First-principles data

Task: estimate the PBE result for Ga2Zn [I4/mcm, #140].
Answer: density 6.311 g/cm³, mean distance to the nearest neighbour 2.680 Å, lattice constant a 6.447 Å, lattice constant c 5.186 Å and mean distance from the Ga site to its 15 nearest neighbours 3.134 Å

Task: estimate the PBE result for Fe8NbHf3 [P3m1, #156].
Answer: density 10.73 g/cm³, mean distance to the nearest neighbour 2.574 Å, lattice constant a 4.905 Å, lattice constant c 7.982 Å and mean distance from the Nb site to its 16 nearest neighbours 2.894 Å

Q: What does PBE give for Na2YAuF6 [Fm-3m]?
A: The density is 3.789 g/cm³, the mean distance to the nearest neighbour is 2.402 Å, the lattice constant a is 9.211 Å and the mean distance from the F site to its 2 nearest neighbours is 2.303 Å.

Q: What does PBEsol give for Hf2PbSrS6 [Amm2, #38]?
A: The density is 6.074 g/cm³, the mean distance to the nearest neighbour is 2.577 Å, the lattice constant a is 5.036 Å, the lattice constant b is 9.581 Å, the lattice constant c is 9.566 Å and the mean distance from the S site to its 2 nearest neighbours is 2.506 Å.

Q: What does PBEsol give for VTa3O10 [Pm, #6]?
A: The density is 6.696 g/cm³, the mean distance to the nearest neighbour is 1.859 Å, the lattice constant a is 3.879 Å, the lattice constant b is 3.790 Å, the lattice constant c is 12.72 Å and the β of the conventional cell is 90.23 °.

Task: estimate the PBEsol result for GaMo4Se8 [F-43m, #216] (-1.2% isotropic strain within the (110) plane).
Answer: density 7.031 g/cm³, mean distance to the nearest neighbour 2.432 Å, shortest distance from Mo to its first shell of neighbours 2.448 Å, longest distance from Mo to its first shell of neighbours 2.939 Å and strain normal to the (110) plane 1.361 %

Q: What does PBE give for Si [C2/m] (at 10 GPa)?
A: The density is 3.225 g/cm³, the mean distance to the nearest neighbour is 2.469 Å and the shortest distance from Si to another atom is 2.469 Å.
Experimentally, Si (phase not stated) at ambient pressure has a density of 2.33 g/cm³ (77 K).

Task: estimate the PBE result for LiPbTiH6 [F-43m] (-1% biaxial strain in the (001) plane).
Answer: density 4.317 g/cm³, mean distance to the nearest neighbour 1.923 Å, shortest distance from Li to its first shell of neighbours 1.873 Å, longest distance from Li to its first shell of neighbours 1.925 Å and strain normal to the (001) plane 0.674 %

Q: What does PBEsol give for Al2RuNi [P4/mmm, #123]?
A: The density is 7.078 g/cm³, the mean distance to the nearest neighbour is 2.535 Å, the lattice constant a is 2.972 Å, the lattice constant c is 5.677 Å and the mean distance from the Ru site to its 14 nearest neighbours is 2.705 Å.

Q: What does PBE give for Co3NiGe4 [R3]?
A: The density is 8.657 g/cm³, the mean distance to the nearest neighbour is 2.393 Å, the lattice constant a is 6.577 Å, the lattice constant c is 8.080 Å and the mean distance from the Ge site to its 13 nearest neighbours is 2.678 Å.

Task: estimate the PBE result for Pd5La [P6/mmm, #191].
Answer: density 9.863 g/cm³, mean distance to the nearest neighbour 2.776 Å, lattice constant a 5.384 Å, lattice constant c 4.501 Å and mean distance from the Pd site to its first shell of neighbours 2.721 Å
When it is measured, a = 5.3, c = 4.431 Å (diffraction).

Q: What does PBEsol give for SrMgGe [F-43m]?
A: The density is 3.605 g/cm³, the mean distance to the nearest neighbour is 3.022 Å, the lattice constant a is 6.980 Å and the mean distance from the Sr site to its 4 nearest neighbours is 3.022 Å.

Q: What does PBE give for TaHfVC3 [P-3m1, #164] (P-3m1 chemical order, 17% hetero-pairs)?
A: The density is 11.27 g/cm³, the mean distance to the nearest neighbour is 2.201 Å, the lattice constant a is 3.154 Å and the lattice constant c is 30.53 Å.

Task: estimate the PBEsol result for Ga2In2SbAs3 [Pm, #6].
Answer: density 5.530 g/cm³, mean distance to the nearest neighbour 2.520 Å, lattice constant a 5.987 Å, lattice constant b 4.233 Å, lattice constant c 8.481 Å and β of the conventional cell 90.13 °

Task: estimate the PBEsol result for Li2WO4 [Fd-3m] (-1.2% biaxial strain in the (001) plane).
Answer: density 5.852 g/cm³, mean distance to the nearest neighbour 1.880 Å, shortest distance from O to its first shell of neighbours 1.794 Å, longest distance from O to its first shell of neighbours 1.794 Å and strain normal to the (001) plane 1.334 %

Q: What does r2SCAN give for Au3Hf [R-3m, #166]?
A: The density is 17.41 g/cm³, the mean distance to the nearest neighbour is 2.843 Å, the lattice constant a is 6.048 Å, the lattice constant c is 20.85 Å and the mean distance from the Au site to its 12 nearest neighbours is 2.963 Å.